DFT-HSE06 predicts that GeAs (space group P63/m) has a computed Eg (direct) of 1.98 eV. In the lab, GeAs (monoclinic layered, C2/m) shows a band gap of 0.8 eV (single crystal, 77 K, scanning tunnelling spectroscopy).

DFT-HSE06 predicts that K2CdOsO6 (space group Fm-3m) has a computed Eg (direct) of 2.42 eV.

r2SCAN+rVV10 gives CsAg2AsSeS3 (space group P1) a computed Eg (direct) of 1.42 eV.

DFT-HSE06 predicts that CrTaO4 (space group I41md) has a computed Eg (direct) of 4.06 eV, a crystallographic density Dx of 7.59 g cm⁻³ and an E_compound − E_competing phases of -17 meV per atom. Measurements on CrTaO4 (alloy, P42/mnm) find a band gap of 2.82 eV (UV-vis diffuse reflectance).

DFT-HSE06 gives AlSbO4 (space group I41md) a computed Eg (direct) of 3.57 eV, a crystallographic density Dx of 5.79 g cm⁻³ and an E_compound − E_competing phases of -109 meV per atom.

DFT-HSE06 predicts that RbGaSe3 (space group R-3) has a computed Eg (direct) of 2.61 eV.

DFT-HSE06 predicts that MgCrO4 (space group P63mc) has a computed Eg (direct) of 3.92 eV.

DFT-HSE06 gives GeSi2N4 (space group P63/m) a computed Eg (direct) of 5.14 eV and a computed band gap with SOC of 5.01 eV.

DFT-HSE06 predicts that Th2SnO5 (space group P-3m1) has a computed Eg (direct) of 3.13 eV.

DFT-HSE06 predicts that In3BO6 (space group Pnma) has a computed Eg (direct) of 3.42 eV, a computed band gap with SOC of 3.27 eV, a crystallographic density Dx of 6.47 g cm⁻³ and an E_compound − E_competing phases of 68 meV per atom.

DFT-r2SCAN predicts that La6UO12 (space group R-3) has a computed Eg (direct) of 2.23 eV.

DFT-HSE06 gives ZrSn2O4 (space group P21/c) a computed Eg (direct) of 1.40 eV.

DFT-HSE06 gives NaTaN2 (space group R-3m) a computed Eg (direct) of 2.92 eV.

DFT-HSE06 gives Ca2C3H3IBr3 (space group P-3) a computed Eg (direct) of 2.92 eV and a computed band gap with SOC of 2.92 eV.

DFT-HSE06 predicts that Rb2BaPt2(CN)8 (space group P4/mmm) has a computed Eg (direct) of 3.15 eV, a computed band gap with SOC of 2.96 eV, a crystallographic density Dx of 3.41 g cm⁻³ and an E_compound − E_competing phases of 39 meV per atom.

DFT-HSE06 predicts that Fe2(TeO3)3 (space group P63/m) has a computed Eg (direct) of 3.90 eV.

DFT-HSE06 gives OsTeS (space group P213) a computed Eg (direct) of 1.10 eV.

DFT-HSE06 gives Ba3Te2O9 (space group R-3c) a computed Eg (direct) of 4.68 eV, a computed band gap with SOC of 4.69 eV, a crystallographic density Dx of 6.25 g cm⁻³ and an E_compound − E_competing phases of 16 meV per atom.

DFT-HSE06 predicts that Ag4Bi2O5 (space group Pnna) has a computed Eg (direct) of 3.01 eV, a computed band gap with SOC of 2.86 eV, a crystallographic density Dx of 8.03 g cm⁻³ and an E_compound − E_competing phases of 10 meV per atom.

r2SCAN+rVV10 gives SnV2Br6 (space group P321) a computed Eg (direct) of 1.36 eV.

DFT-HSE06 predicts that NaGeS2 (space group P-1) has a computed Eg (direct) of 2.88 eV and a crystallographic density Dx of 2.62 g cm⁻³.

DFT-HSE06 gives Cr2HfO8 (space group Cmcm) a computed Eg (direct) of 2.15 eV and a computed band gap with SOC of 2.14 eV.

r2SCANh gives Be8Ge8BiP15 (space group P1) a computed Eg (direct) of 1.04 eV, a computed band gap with SOC of 0.57 eV, a crystallographic density Dx of 3.83 g cm⁻³ and an E_compound − E_competing phases of 73 meV per atom.

DFT-HSE06 gives MgZn3Ga2Sb2N8 (space group P1) a computed Eg (direct) of 1.99 eV.